Calculated properties

The neutral bismuth vacancy (V$_{\mathrm{Bi}}$) in Bi$_{3}$S$_{6}$Sc (R$\bar{3}$, No. 148) was studied in r2SCAN+rVV10, where its change of the net moment by a vacancy equals 0.83 μB.

the (11$\bar{2}$6) N$_{2}$Nb$_{3}$ surface (R$\bar{3}$c, No. 167) was studied in r²SCAN, where its surface energy equals 2.51 J/m2.

Within r2SCAN+rVV10, the neutral molybdenum vacancy (V$_{\mathrm{Mo}}$) in 2H-MoSe$_{2}$ (P6$_{3}$/mmc, No. 194) is found to have a change of the net moment by a vacancy of 4 μB.

Within r²SCAN, Fe$_{2}$Ir (I4/mmm, No. 139) is found to have a mean surface energy of the equilibrium shape of 2.604 J/m², a flatness of the equilibrium shape of 1, an elongation of the equilibrium shape of 1, a sphericity of the equilibrium shape of 0.96 and a formation energy of a 5 nm particle of 0.097 eV per atom.

Sn3Te4 (R-3m) was studied in r2SCAN+rVV10, where its volume equals 32.1 Å³/atom.

Within r²SCAN, SbSc$_{3}$Se$_{2}$ (C2/c, No. 15) (remark: 100% if the elements aren't told apart) is found to have a share of the equilibrium shape on its main form of face of 67 %.

Within r²SCAN, Ni$_{6}$Pr$_{3}$Si$_{2}$ (Im$\bar{3}$m, No. 229) is found to have a formation energy of -0.48 eV/atom.

Within GGA-PBEsol, Sc$_{4}$YZr (Amm2, No. 38) is found to have a density of 4.07 g/cm³, an energy above competing phases of 24 meV/atom and a states at Fermi level of 1.67 per eV per atom.

Within r2SCAN+D4, Ag$_{4}$AsF$_{48}$Ta$_{7}$ (P1, No. 1) (remark: the magnetic order is undecided) is found to have a largest atomic moment of 0.62 μB and a magnetisation of 0.05 T.

Within r²SCAN, FOTi (P2$_{1}$/c, No. 14) is found to have a volume of 11.5 Å³/atom.

Within HSE, Ge$_{3}$Te$_{4}$ (P2$_{1}$2$_{1}$2$_{1}$, No. 19) is found to have a theoretical least direct gap of 0.70 eV.

Measurements on AsNaS2 (P21/c) find a band gap of 2.23 eV. AsNaS$_{2}$ (P2$_{1}$/c, No. 14) was studied in HSE, where its theoretical least direct gap equals 1.93 eV.

Within the study of adsorption in the RPA (on RPBE's orbitals and structures), the (001) BPt$_{6}$ surface (C2/c, No. 15) is found to have an energy of CO on one atom less that at its best other site, in the RPA of -0.12 eV and an energy of H on one atom less that at its best other site, in the RPA of 0.00 eV.

AlMgO$_{4}$Sc (P2$_{1}$/m, No. 11) was studied in TASK, where its theoretical excess of the least direct gap over the band gap in TASK equals 0.02 eV.

Within r²SCAN, the (112) B$_{4}$ScW surface (Immm, No. 71) is found to have a surface energy of 2.11 J/m2.

laitakarite (Bi4Se3) (R-3m) was studied in r2SCAN+D4, where its elongation of the equilibrium shape equals 1, its flatness of the equilibrium shape equals 2.42, its share of the equilibrium shape on its main form of face equals 46 %, its mean surface energy of the equilibrium shape equals 0.31 J/m², its formation energy of a 5 nm particle equals -0.219 eV per atom and its sphericity of the equilibrium shape equals 0.82.